Calculated properties

PbAl2HfO6 [I-42m] | SevenNet-l3i5 (machine-learned potential) | volume: 10 Å³/atom
Ni3Al4 [C2/m], -1.2% biaxial strain in the (100) plane | PET-OMAD-S (machine-learned potential) | energy relative to the unstrained cell: 2.114 meV/atom | mean in-plane stress, positive in tension: -1.963 GPa
GeZr2O6 [C2] | DFT (PBE) (remark: without LO-TO splitting) | highest zone-center phonon frequency: 914 cm-1
MgZnHgTe3 [Imm2], biaxial ε∥ = -2%, (001) plane | r2SCAN meta-GGA | mean electron effective mass: 0.10 m_e
ZrNCl, two-dimensional structure, -1.5% in-plane uniaxial strain perpendicular to the shortest lattice vector | r2SCAN meta-GGA | electron affinity: 4.7 eV
Cd2SeTe [R3m], -2% biaxial strain in the (0001) plane | revPBE+D3(BJ) | lowest optical phonon at the zone centre (negative if imaginary): 20.29 cm⁻¹
Si4C [Cm], biaxial ε∥ = -0.5%, (0001) plane | r2SCAN meta-GGA | longest distance from C to its first shell of neighbours: 2.106 Å
ordered LaSb0.25P0.75 [Pm-3m] | DFT (PBE) | volume: 30 Å³/atom
ordered Sb2S1.5Te1.5, two-dimensional structure, isotropic in-plane strain of +2% | PBE+D3(BJ) (remark: doubtful) | electron affinity: 5.2 eV
zinc-blende CdSe [F-43m], +1% [110] uniaxial strain, lateral dimensions fixed | DFT (PBE) | energy relative to the unstrained cell: 0.640 meV/atom | uniaxial stress, positive in tension: 0.680 GPa
BeTiCTe [R3m] | DFT-LDA (remark: doubtful: it includes the strain energy of another functional's geometry) | formation energy: 0.3 eV/atom
Cu2GaInO4 [P-3m1] | PBE+U | mean electron effective mass: 0.40 m_e
1T-TaSe2 | rev-vdW-DF2 (remark: without LO-TO splitting) | highest zone-center phonon frequency: 259 cm-1
Au2Mn2OF6 [Fd-3m] | PBE+U | largest spin moment on one atom: 4.380 μB
CoRuAl2 [P4/mmm] | optB86b-vdW (remark: doubtful: it includes the strain energy of another functional's geometry) | formation energy: -0.6 eV/atom
rhombohedral LaFeO3 [R-3c], spins ferromagnetic | DFT (PBE) | formation energy: -2.3 eV/atom; vs experiment: LaFeO3 (Pnma): formation enthalpy = -1351 kJ/mol (compiled experimental thermochemistry)
RuIrCu6Al8 [Cmmm], +1% [100] uniaxial strain, lateral dimensions fixed | revPBE | density of states within about 0.4 eV of the Fermi level: 0.308 states/eV per atom | energy relative to the unstrained cell: 0.821 meV/atom | uniaxial stress, positive in tension: 1.747 GPa
L11 NiCu | revPBE | formation energy: 0.0 eV/atom
CoNiCu [P3m1] | MACE-MPA-0 (machine-learned potential) | elastic constant C44: 67.71 GPa
Sr2HfPbO6 [P4/mmm] | LAK | mean electron effective mass: 0.23 m_e
HfO2 [P42/nmc], biaxial ε∥ = +2.25%, (001) plane | DFT-LDA | lattice constant a: 3.607 Å | lattice constant c: 5.031 Å | density: 10.68 g/cm³ | mean distance to the nearest neighbour: 2.072 Å | shortest distance from O to its first shell of neighbours: 2.072 Å | longest distance from O to its first shell of neighbours: 2.594 Å; vs experiment: unstrained HfO2 (phase not stated): density = 10.2 g/cm³
TaNbSe5 [Pm] | rSCAN (remark: doubtful: it includes the strain energy of another functional's geometry) | formation energy: -0.5 eV/atom
CSi3 [P-4m2], at 3 gigapascals | GFN1-xTB (tight binding) | density of states at the Fermi level: 0.102 states/eV per atom
WS2, sheet, -0.8% biaxial strain in its plane | HSE06@PBE | ionization energy: 5.9 eV
SnO2 [Fd-3m] | DFT-LDA | volume: 28 Å³/atom; vs experiment: SnO2 (P42/mnm): volume = 11.92 Å³/atom (diffraction)
In3O4I [P4/mmm] | DFT (PBE) | formation energy: -1.1 eV/atom
Ta2NbVO10 [Pmm2] | DFT (PBEsol) | formation energy: -2.6 eV/atom
ordered Ge0.5Si0.5O2 [P21] | HSEsol | calculated smallest direct gap: 6.013 eV
Mn2PI [P-6m2] | vdW-DF-cx (remark: not the ground state) | net magnetic moment: 1.5 μB/atom
FePI [Pmn21], on the lattice of FeAsI | DFT (PBEsol) | mean distance to the nearest neighbour: 2.389 Å | mean distance from the P site to its 3 nearest neighbours: 2.285 Å
V6O7F5 [Amm2], Amm2 ordering, 43% unlike pairs | WC (remark: doubtful: it includes the strain energy of another functional's geometry) | energy relative to the Amm2 order with 62% unlike pairs: -53.70 meV/atom
GeSi2 [P3m1], ε_[0001] = -3%, uniaxial | Tersoff (force field) | energy relative to the unstrained cell: 9.909 meV/atom | uniaxial stress, positive in tension: -5.062 GPa